Formula & Symmetry & Functional & Result & experiment \\
\hline
VNi₅Ir₆ & Immm & r²SCAN & average QTAIM atomic volume of V 8.2 Å^3; average QTAIM atomic volume of Ni 9.7 Å^3; average QTAIM atomic volume of Ir 15.8 Å^3 & - \\
La2SnSe5 & Pbam & r2SCAN+rVV10 & ρλ product along the least favorable axis 613 ×10⁻¹⁶ Ω m² & - \\
Zr₄Co₃In₁₆ & P4/mmm & r²SCAN & formation energy per atom -0.12 eV per atom & - \\
Ce(CN₂)F & Cmcm & r2SCAN shifted to the HSE06 gap & direct absorption onset at α = 1 μm⁻¹ 3.58 eV; theoretical offset of the absorption onset above the band gap 0.05 eV; direct absorption onset at α = 10 μm⁻¹ 5.91 eV; direct contribution to the absorption coefficient at 589 nm 0.00 per μm; theoretical maximum power conversion efficiency of a 0.5 μm thick solar cell from direct absorption 0.8 % & - \\
WMnAl2 & P4mm & r²SCAN & absorptive part of the interband relative permittivity at 0.5 eV 0.18; absorptive part of the interband relative permittivity at 0.75 eV 0.60; absorptive part of the interband relative permittivity at 1 eV 3.5; absorptive part of the interband relative permittivity at 1.25 eV 7.6; absorptive part of the interband relative permittivity at 1.5 eV 23; absorptive part of the interband relative permittivity at 2 eV 25 & - \\
Mg₆IrBi₂ & Immm & r2SCAN+rVV10 & density of states at the Fermi level 0.30 per eV per atom & - \\
Bi₃AsSe₂ & C2/c & r2SCAN+rVV10 & D(E_F) with spin-orbit interaction 0.47 per eV per atom & - \\
Y₃RhPt₂Sn₃ & P6̄2m & r²SCAN & V_zz(Y) 2.60 ×10²¹ V/m²; η_Q(Y) 0.33; V_zz(Rh) 7.01 ×10²¹ V/m²; η_Q(Rh) 0.00; V_zz(Sn) 4.84 ×10²¹ V/m²; η_Q(Sn) 0.30 & - \\
Ti₂PS & R3m & r²SCAN & real permittivity ε′ at 633 nm -5.7; ε″(633 nm) 15 & - \\
FeUBr6 & C2/m & r2SCAN+U+rVV10 & formation energy per atom -1.27 eV per atom & - \\
Y₂Bi₂O₇ & P2₁ & r²SCAN & elastic stiffness C46 2.0 GPa & - \\
CaCuSbSe₃ & P2₁/m & r²SCAN & ratio of bulk to shear moduli (K/G) 2.17; longitudinal wave speed c_L 3.74 km s⁻¹; transverse elastic wave velocity v_t 2.00 km s⁻¹; average sound velocity 2.23 km s⁻¹; Debye temperature 230 K; κ_L,min 0.51 W/(m K) & - \\
Na₃RhTi₂S₆ & C2/m & r²SCAN & energy above hull (E_hull) 30 meV per atom; cohesive energy per atom 4.33 eV per atom; crystallographic density D_x 3.51 g/cm^3 & - \\
Ca₆CuSb₂ & P6̄2m & r2SCAN+rVV10 & formation energy per atom -0.68 eV per atom & - \\
FeNi₂ & I4/mmm & r²SCAN & magnetization 1.50 T; spin polarization of the density of states at the Fermi level -55 % & FeNi2 (alloy, Fm-3m): saturation moment per atom 1.444 μB (2 K, SQUID) \\
Mg2In6Ga & C2/m & r²SCAN & real permittivity ε′ at 633 nm -44; ε″(633 nm) 18 & - \\